DFT results

A15 Ti3Ir in Pm-3n (+2.4% biaxial strain in the (001) plane) was studied in SevenNet-l3i5 (machine-learned potential), where its mean atomic volume equals 16.0 Å3/atom. Measurements on unstrained Ti3Ir (Pm-3n) find a volume of 15.64 Å³/atom (diffraction). Within LDA, SiTeS4 in #10 is found to have a calculated Eg (direct) of 0.531 eV. AlLa in #221 was studied in r2SCAN, where its formation enthalpy equals -0.39 eV atom⁻¹. GaIn2SbTe6 in Pm was studied in r2SCAN+rVV10, where its formation enthalpy equals -0.27 eV atom⁻¹. Within HSE06, Mg2Pd2Sn in Immm is found to have a formation enthalpy of -0.66 eV atom⁻¹. Within HSE06+BSE, AlZnNO in #26 is found to have a BSE refractive index at 589 nm of 2.131. Ga3In4N2As5 in #160 was studied in PET-OMAD-S (machine-learned potential), where its mean atomic volume equals 22.4 Å3/atom. Within vdW-DF3-opt2, V4W2ZrHfGe4 in #107 is found to have a calculated bandgap of 0.00 eV. Within PBEsol, Ti2AlSi in P4/mmm (remark: without LO-TO splitting) is found to have a highest optical phonon frequency at Γ of 357 cm⁻¹. Within optB88-vdW, PtSi4C4Sn in #156 (remark: doubtful: it includes the strain energy of another functional's geometry) is found to have a formation enthalpy of 0.01 eV atom⁻¹. TaIrPdNi in I-4m2 was studied in PBEsol+SOC, where its electronic DOS in a window of about ±0.2 eV centered on the Fermi energy equals 0.691 states/eV per atom. Within PBEsol, NiTi2H2 in #139 (remark: without LO-TO splitting) is found to have a highest optical phonon frequency at Γ of 1286 cm⁻¹. As2OS2 in #1 was studied in LDA, where its calculated bandgap equals 0.87 eV. VHfCa2Sb4 in #10 was studied in rVV10, where its magnetization M equals 0.20 μB/atom. MgPb4S3Se2 in #107 was studied in r2SCAN, where its reciprocal of the direction-averaged inverse hole effective mass equals 0.287 mₑ. Within PBEsol, NiCuLaGe2 in #119 is found to have a formation enthalpy of -0.66 eV atom⁻¹. Within PET-OMat-S (machine-learned potential), GaY2Si in #6 is found to have a maximum zone-centre vibrational frequency of the computational cell of 288.9 cm⁻¹ and a ΔH_mix relative to YGa (Cmcm) and YSi (Cmcm) of -21.72 meV atom⁻¹. Cr7Ge in #200 ((001)-plane biaxial strain: -1%) was studied in PET-OMat-S (machine-learned potential) (remark: without LO-TO splitting), where its highest optical phonon frequency at Γ equals 326 cm⁻¹. Au2Ti in #139 was studied in HSE06 (remark: doubtful), where its mean atomic volume equals 17.0 Å3/atom. In experiments on it, the volume is 16.74 Å³/atom (diffraction). Within rSCAN, Pt2Ga3 in #164 is found to have a formation enthalpy of -0.64 eV atom⁻¹. Within MS0, Al5N3O3 in #25 is found to have a mean atomic volume of 11.3 Å3/atom. In3Rh2 in #164 (at a pressure of 4 GPa) was studied in HSE03, where its calculated bandgap equals 0.00 eV. Within PET-OMAD-S+D3(BJ) (machine-learned potential), B1 aluminium nitride (ε_biax = -3% in the (110) plane, all other strains zero) is found to have a total energy per atom referenced to zero strain of 35.51 meV atom⁻¹ and an average of the two in-plane principal stresses (tension taken as positive) of -24.83 GPa. Within HSE06, RbSnBr3 (rubidium tin tribromide) in #167 is found to have a formation enthalpy of -1.31 eV atom⁻¹.